Computed values

[PBEsol] CaSi, film, in (001) orientation,, about 10 Å thick, with Y for the outermost Ca: average nearest-neighbor distance = 2.728 Å, out-of-plane distance between the outermost atoms = 7.931 Å, substituent–host NN distance in the slab = 2.974 Å
[PET-OMAD-S (machine-learned potential)] Al6MoTi (P4/mmm), Ti-site Zr, under -1.2% of biaxial strain in the (001) plane, 1 in 4: substitutional energy = -0.06 eV
[PBEsol] VPO5 (C2/m): volume = 11.8 A^3/atom; vs measured: VPO5 (Pnma): volume 11.87 Å³/atom (diffraction)
[PW91] Ge2TeSe, sheet: ionization potential = 4.39 eV
[PBEsol] AlYN2 (P3m1), (11-20) surface, 5.2 Å film: surface energy γ = 1.20 J/m²
[PBEsol] BaSrO4 (Pmn21), (100) surface, 10.1 Å film: theoretical bandgap energy = 2.39 eV
[PBEsol] NiPdSi2 (Pmn2_1), (010) surface, 16.1 Å film: surface energy γ = 1.97 J/m²
[PBEsol] VTaAl2O8 (Cm), neutral O vacancy defect (site 5 of 8), 36-atom cell: average nearest-neighbor outward relaxation at the defect site = 0.369 Å, maximum change in position of a host atom = 0.509 Å